When SnO2 (P42/mnm) is measured, the volume is 11.91 Å³/atom (diffraction). Within DFT (r2SCAN), rutile tin(IV) oxide is found to have a mean atomic volume of 12 A^3/atom.
BaAg₂Pb (R3̄m, No. 166) was studied in DFT-PBE, where its mean atomic volume equals 31 A^3/atom.
IrNbS (Pmn2₁, No. 31) was studied in DFT-PBE, where its mean atomic volume equals 18 A^3/atom.
TiMo (Cmmm, No. 65) was studied in EAM (force field) (remark: doubtful: it relaxed to a cell whose proportions differ from the given one's by over 8%), where its mean atomic volume equals 17 A^3/atom.